First-principles data

[r2SCAN+U] CuO (I41/acd): modulus of elasticity in shear = 63 GPa, modulus of elasticity in tension = 168 GPa; vs experimental value: CuO (C2/c): shear modulus 47 GPa (polycrystal, measured elastic data extrapolated to full density), Young's modulus 125 GPa (polycrystal, measured elastic data extrapolated to full density)
[r2SCAN] YMgSi (P6_3/mmc), (10-13)-oriented surface (remark: perhaps lowered by a distortion): surface energy = 1.12 J m-2
[PBEsol] MgVN2 (R-3m): modulus of elasticity in shear = 168 GPa, modulus of elasticity in tension = 403 GPa
[HSE06 with spin-orbit coupling where it matters, averaged at 300 K] Sr4Bi2Te (I-42d), carriers: both: average hole effective mass (HSE06) = 0.27 m₀